First-principles data

CaMg12Zn5 (space group Immm) | r2SCAN | ρ × λ (worst axis) 15.9 ×10⁻¹⁶ Ω m²
Sc5HfAs6 (space group #12) | r2SCAN | electronic DOS at the Fermi energy 0.18 per eV per atom
Fr2NaAmCl6 (space group #225) | r2SCAN+rVV10 | magnetisation μ_0M 0.22 T
NbV8Mo3 (space group #156) | r2SCAN | ε_2^inter(3 eV) 21 | ε_2^inter(5 eV) 13
RbLiI2Br6 (space group #1) | r2SCAN+rVV10 | unsigned quadrupole coupling constant (QCC) of Li 0.088 MHz | max. NQR freq. (Li) 0.046 MHz
Ti6CO2 (space group #58) | r2SCAN | ρ × λ (worst axis) 34.4 ×10⁻¹⁶ Ω m²
LaY2ScS6 (space group #146) | r2SCAN+rVV10 | incompressibility 72 GPa
Ti2Rh3Ir3 (space group #47) | r2SCAN | minimum Rh–Ir interatomic distance 2.71 Å | shortest Rh–Rh distance 2.71 Å | minimum Ti–Ir interatomic distance 2.71 Å
Pd15Cu4Au (space group P4/mmm) | r2SCAN | reflectivity (450 nm) 64 % | reflectivity (550 nm) 67 % | reflectivity (633 nm) 69 % | reflectivity (650 nm) 69 %
Rb3TlI4 (space group I4/mmm) | r2SCAN+rVV10 | hole effective mass in the ab plane 0.52 m_0 | hole eff. mass (c direction) 50 m_0
Pd4AuSn (space group #12) | r2SCAN | cell volume per atom 16 Å³/atom
C2H7MnO8P (space group #14) | r2SCAN+U+rVV10 | electron band mass 13.00 m_0
Ca2PtIn (space group #123) | r2SCAN | elastic shear modulus 19.5 GPa | Young's modulus of elasticity 51.7 GPa | Poisson's ratio ν 0.32 | ρ 6.62 g/cm^3 | bulk modulus under hydrostatic loading 47.0 GPa | universal anisotropy factor A_U 5.9
C5H5O2N3 (space group #11) | r2SCAN+rVV10 | minimum C–H interatomic distance 1.08 Å | minimum C–O interatomic distance 1.21 Å | minimum C–N interatomic distance 1.38 Å
BaCuSi2 (space group Pmmn) | r2SCAN | ρ × λ (worst axis) 286 ×10⁻¹⁶ Ω m²
DyMoO4Cl (space group #12) | r2SCAN | elastic constant C44 15.8 GPa | elastic constant C55 37.0 GPa | elastic constant C66 5.9 GPa | elastic constant C15 9.5 GPa | elastic constant C25 -3.8 GPa | elastic constant C35 -4.9 GPa
YNi2Ga5 (space group #71) | r2SCAN | minimum Ni–Ga interatomic distance 2.29 Å | minimum Y–Ni interatomic distance 3.11 Å
Mg5In2Sn (space group #139) | r2SCAN | V_zz(In) -3.64 ×10²¹ V/m² | indium electric field gradient (EFG) asymmetry parameter 0.00 | unsigned quadrupole coupling constant (QCC) of In 68.0 MHz | max. NQR freq. (In) 11.3 MHz | V_zz(Sn) 3.51 ×10²¹ V/m² | tin electric field gradient (EFG) asymmetry parameter 0.00
TiCrMn (space group #38) | r2SCAN | net magnetization 0.0 μB per atom
Sc4SiS2 (space group #63) | r2SCAN | reflectance dip wavelength 580 nm | dip reflectance 39 %
MnPdSi (space group Pnma) | r2SCAN | ρ × λ (worst axis) 24.9 ×10⁻¹⁶ Ω m² | transport spin polarisation 55 %
La2Cu4Al5 (space group #69) | r2SCAN | n(La 5d) per atom summed over filled states 2.3 | normalized first moment of the occupied La 5d projected density of states about E_F -2.38 eV | n(La 4f) per atom summed over filled states 0.2 | normalized first moment of the occupied La 4f projected density of states about E_F -1.82 eV | n(Cu 3d) per atom summed over filled states 9.7 | normalized first moment of the occupied Cu 3d projected density of states about E_F -3.69 eV
Bi3O4Cl (space group #15) | r2SCAN | n(Bi 6s) per atom summed over filled states 1.7 | Bi 6s-band center vs. VBM (occupied states) -8.10 eV | n(Bi 6p) per atom summed over filled states 1.4 | Bi 6p-band center vs. VBM (occupied states) -3.34 eV | n(O 2p) per atom summed over filled states 5.0 | O 2p-band center vs. VBM (occupied states) -2.39 eV
NiIr3 (space group #139) | r2SCAN | cell volume per atom 13 Å³/atom
K2BaOsO4 (space group #119) | r2SCAN | magnetisation μ_0M 0.17 T
Ga4Sb3As (space group P-43m) | r2SCAN+rVV10 | n(Ga 4s) per atom summed over filled states 1.1 | Ga 4s-band center vs. VBM (occupied states) -7.05 eV | n(Ga 4p) per atom summed over filled states 2.0 | n(Sb 5s) per atom summed over filled states 1.4 | Sb 5s-band center vs. VBM (occupied states) -9.65 eV | n(Sb 5p) per atom summed over filled states 3.4
K2NiSnO4 (space group C2) | r2SCAN+U | modulus of the Ni atomic spin moment with SO coupling 1.65 μB | total spin mag. moment incl. SO coupling 2.00 μB per formula unit
CaLaPtAu (space group #216), 197Au Mössbauer spectrum | r2SCAN | Au quadrupole splitting 0.00 mm/s
Sc3Au4Zn2In2 (space group #164) | r2SCAN | n(In 5s) per atom summed over filled states 1.3 | normalized first moment of the occupied In 5s projected density of states about E_F -5.53 eV | n(In 5p) per atom summed over filled states 2.3 | normalized first moment of the occupied In 5p projected density of states about E_F -3.17 eV
TbPtSi (space group #62) | r2SCAN | average interband dielectric loss factor ε″ over the 800–2500 nm band 22
Ba5Dy8Zn4O21 (space group I4/m) | r2SCAN | cell volume per atom 14 Å³/atom [experiment: volume = 14.36 Å³/atom (diffraction)]
Y2Pt7Al12 (space group #174) | r2SCAN | real part ε_1 of the complex permittivity for 633 nm light -0.90 | imaginary part of the dielectric function at 633 nm 18